{"compound": "CoWZrSi2", "space_group": "#119", "method": "BEEF-vdW", "net magnetic moment [μB per atom]": 0.27}
{"compound": "FeIr3", "space_group": "P2/m", "method": "HSE", "net magnetic moment [μB per atom]": 0.00}
{"compound": "α-Sr2VO4", "space_group": "I4/mmm", "method": "GGA-PBEsol", "net magnetic moment [μB per atom]": 0.11}
{"compound": "RuScBa2O6", "space_group": "#225", "method": "WC", "remark": "not the ground state", "net magnetic moment [μB per atom]": 0.26}
{"compound": "AlZnMgEu", "space_group": "#216", "system": "at 1.5 GPa", "method": "r²SCAN", "net magnetic moment [μB per atom]": 1.74}
{"compound": "L21 InPd2Mn", "system": "at 10 GPa", "method": "GGA-PBEsol", "net magnetic moment [μB per atom]": 1.01}
{"compound": "Y2Mn2FeCoGe4", "space_group": "C222", "method": "LAK", "net magnetic moment [μB per atom]": 1.13}
{"compound": "AuFe4Hf", "space_group": "#216", "method": "LDA", "net magnetic moment [μB per atom]": 0.99}
{"compound": "B2 CoFe", "space_group": "Pm-3m", "system": "-3% biaxial strain in the (111) plane", "method": "mTASK", "net magnetic moment [μB per atom]": 2.46, "measured": "unstrained CoFe (Pm-3m): saturation moment per atom = 2.4 μB (nearly complete atomic order)"}
{"compound": "Cu3Rh2", "space_group": "#139", "system": "at 4 GPa", "method": "r2SCAN+D3(BJ)-ATM", "remark": "doubtful", "net magnetic moment [μB per atom]": 0.33}
{"compound": "MoNaCsCl6", "space_group": "#149", "method": "AM05", "net magnetic moment [μB per atom]": 0.22}
{"compound": "Ag2AuNi", "space_group": "#160", "method": "HSE", "net magnetic moment [μB per atom]": 0.25}
{"compound": "Co4NiTi", "space_group": "#216", "method": "GGA-PBEsol", "net magnetic moment [μB per atom]": 0.87}
{"compound": "CrC", "space_group": "Fm-3m", "system": "+1.6% biaxial strain in the (110) plane", "method": "GGA-PBEsol", "net magnetic moment [μB per atom]": 0.41}
{"compound": "MnCo2Al", "space_group": "Fm-3m", "method": "r2SCAN+SOC", "net magnetic moment [μB per atom]": 1.04, "measured": "saturation moment per atom = 0.99 μB (polycrystal, 5 K, SQUID magnetometry)"}
{"compound": "Pt2FeSc", "space_group": "#12", "method": "r²SCAN", "net magnetic moment [μB per atom]": 0.70}
{"compound": "TiAs", "space_group": "P-6m2", "system": "-2% biaxial strain in the (0001) plane", "method": "HSE", "net magnetic moment [μB per atom]": 0.45}
{"compound": "Ru2MnSb", "space_group": "#166", "method": "GGA-PBEsol", "net magnetic moment [μB per atom]": 0.00}
{"compound": "FeNdSi3", "space_group": "#42", "method": "GGA-PBEsol", "remark": "doubtful", "net magnetic moment [μB per atom]": 0.62}
{"compound": "SrLaCo2N2", "space_group": "P-4m2", "system": "on the lattice of SrLaRh2N2", "method": "vdW-DF-cx", "net magnetic moment [μB per atom]": 0.16}
{"compound": "NiSiO3", "space_group": "#148", "system": "-2.25% uniaxial strain along [0001]", "method": "SCAN", "net magnetic moment [μB per atom]": 0.40}
{"compound": "Sr3FeO", "space_group": "Pm-3m", "method": "PBEsol+SOC", "net magnetic moment [μB per atom]": 0.46}
{"compound": "Pt2PdFe", "space_group": "#123", "system": "-1.5% uniaxial strain along [110]", "method": "LAK", "net magnetic moment [μB per atom]": 1.19}
{"compound": "VMnRu2", "space_group": "P4/mmm", "method": "r2SCAN-L", "net magnetic moment [μB per atom]": 0.93}